isotropic Eliashberg theory in PBEsol predicts that Cu₂SrLiP₂ (P-3m1) has a Tc (isotropic Migdal–Eliashberg) of 0.0 K.
isotropic Eliashberg theory in PBEsol predicts that Li2PdAl (F-43m) has a Tc (isotropic Migdal–Eliashberg) of 0.1 K.
isotropic Eliashberg theory in PBEsol predicts that Ru₂KAs₂ (I4/mmm) has a Tc (isotropic Migdal–Eliashberg) of 0.0 K.
isotropic Eliashberg theory in PBEsol predicts that ZnPtSc (Cmcm) has a Tc (isotropic Migdal–Eliashberg) of 0.0 K.
isotropic Eliashberg theory in PBEsol predicts that In₂Mg (Cmmm) has a Tc (isotropic Migdal–Eliashberg) of 1.2 K.
isotropic Eliashberg theory in PBEsol predicts that Li₄H (Pm-3m) has a Tc (isotropic Migdal–Eliashberg) of 7.8 K.
isotropic Eliashberg theory in PBEsol gives ReZn6 (Fm-3m) a Tc (isotropic Migdal–Eliashberg) of 0.0 K.
isotropic Eliashberg theory in PBEsol predicts that BiRhMg (F-43m) has a Tc (isotropic Migdal–Eliashberg) of 0.9 K.
isotropic Eliashberg theory in PBEsol predicts that ZrSi2-type HfSi₂ has a Tc (isotropic Migdal–Eliashberg) of 0.0 K.
isotropic Eliashberg theory in PBEsol gives Lu2IrPd (Fm-3m) a Tc (isotropic Migdal–Eliashberg) of 0.0 K.
isotropic Eliashberg theory in PBEsol gives TiScN₂ (R-3m) a Tc (isotropic Migdal–Eliashberg) of 1.2 K.
isotropic Eliashberg theory in PBEsol gives Be₂PdRu (Fm-3m) a Tc (isotropic Migdal–Eliashberg) of 0.2 K.
isotropic Eliashberg theory in PBEsol predicts that TaNb2 (I4/mmm) has a Tc (isotropic Migdal–Eliashberg) of 11.0 K.
isotropic Eliashberg theory in PBEsol predicts that Ru₂SrB₂ (I4/mmm) has a Tc (isotropic Migdal–Eliashberg) of 0.1 K.
isotropic Eliashberg theory in r²SCAN gives La3SnC (Pm-3m) a Tc (isotropic Migdal–Eliashberg) of 4.4 K.
isotropic Eliashberg theory in PBEsol gives LuSbTe (P4/nmm) a Tc (isotropic Migdal–Eliashberg) of 0.0 K.
isotropic Eliashberg theory in PBEsol predicts that YbZr3Ag2 (P4/mmm) has a Tc (isotropic Migdal–Eliashberg) of 1.8 K.
isotropic Eliashberg theory in PBEsol predicts that RuB2-type OsB₂ has a Tc (isotropic Migdal–Eliashberg) of 1.0 K. In the lab, it shows a superconducting temperature of 2.1 K (by heat capacity, on a single crystal).
isotropic Eliashberg theory in PBEsol gives Ga₄La (I4/mmm) a Tc (isotropic Migdal–Eliashberg) of 0.5 K.
isotropic Eliashberg theory in PBEsol predicts that IrRaSb (P2₁3) has a Tc (isotropic Migdal–Eliashberg) of 0.0 K.
isotropic Eliashberg theory in PBEsol predicts that Zn₃CuSc₂ (R-3m) has a Tc (isotropic Migdal–Eliashberg) of 0.6 K.
isotropic Eliashberg theory in PBEsol predicts that Pb₃TlSe₄ (Pm-3m) has a Tc (isotropic Migdal–Eliashberg) of 7.0 K.
isotropic Eliashberg theory in PBEsol gives SnRh₂Li (Fm-3m) a Tc (isotropic Migdal–Eliashberg) of 0.0 K.
isotropic Eliashberg theory in PBEsol gives RhCuZn2 (I4/mmm) a Tc (isotropic Migdal–Eliashberg) of 0.0 K.
isotropic Eliashberg theory in PBEsol gives PdHf₃H₂ (Pmmm) a Tc (isotropic Migdal–Eliashberg) of 3.4 K.
isotropic Eliashberg theory in PBEsol gives Ho₂CBi (P6₃/mmc) a Tc (isotropic Migdal–Eliashberg) of 0.6 K.
isotropic Eliashberg theory in PBEsol predicts that B2 MgAg (Pm-3m) has a Tc (isotropic Migdal–Eliashberg) of 0.0 K.
isotropic Eliashberg theory in PBEsol gives RaBa (Fd-3m) a Tc (isotropic Migdal–Eliashberg) of 0.0 K.
isotropic Eliashberg theory in PBEsol predicts that PbHfLu (P4/nmm) has a Tc (isotropic Migdal–Eliashberg) of 0.0 K.
isotropic Eliashberg theory in PBEsol gives Pd₂CeLiP₂ (P-3m1) a Tc (isotropic Migdal–Eliashberg) of 0.8 K.
isotropic Eliashberg theory in PBEsol gives Be₂PdCo (P4/mmm) a Tc (isotropic Migdal–Eliashberg) of 0.0 K.
isotropic Eliashberg theory in PBEsol predicts that La3IrPt2Sn3 (P-62m) has a Tc (isotropic Migdal–Eliashberg) of 0.0 K.